DFT results

Task: estimate the DFT (r2SCAN) result for HfTiNbSn [P4mm, tetragonal] (biaxial ε∥ = -1.6%, (001) plane).
Answer: strain normal to the (001) plane 1.583 %

Task: estimate the r2SCAN+D4 result for C34H24S2 [C2/c].
Answer: volume 10 Å³ per atom
Experimentally, it has a volume of 10.10 Å³/atom (93 K, diffraction).

Task: estimate the HISS+SOC result for TlZn2I5 [C2, monoclinic].
Answer: calculated smallest direct gap 3.816 eV and hole mass (harmonic mean over directions) 1.206 m_e

Q: What does DFT (PBEsol) give for TiCrIrZn [F-43m] (spins up-up-down-down)?
A: The mean distance to the nearest neighbour is 2.616 Å.

Task: estimate the DFT (PBEsol) result for Mg4HgS5 [R-3m, rhombohedral].
Answer: volume 18 Å³ per atom

Task: estimate the revTPSS result for Zr2Ti3Si4 [P21/c, monoclinic].
Answer: density of states within about 0.4 eV of the Fermi level 0.621 states/eV per atom

Q: What does DFT (PBEsol) give for Ru4CuNi [P3m1, trigonal]?
A: The density of states within about 0.2 eV of the Fermi level is 0.981 states/eV per atom.

Task: estimate the EAM (force field) result for Pd3Pt2Fe3 [R-3m] (remark: not the ground state).
Answer: bulk modulus 195 GPa